First-principles data

N [P63/mmc, no. 194], at 0.5 GPa by rev-vdW-DF2 => absorption edge at α = 10 μm⁻¹ 7.440 eV, reflectivity at 589 nm 3.416 %, refractive index at a wavelength of 589 nm 1.453, Im(ñ) at 589 nm 0.000, refractive index at a wavelength of 193 nm 1.653, Im(ñ) at 193 nm 0.000 [measured: N2 (solid) at ambient pressure: refractive index 1.22 (4 K)]
P [Immm, no. 71], at 4 GPa by r2SCAN+D3(BJ) => volume 13.8 Å³ per atom [measured: P (Cmce) at ambient pressure: volume 19.03 Å³/atom (293 K, diffraction)]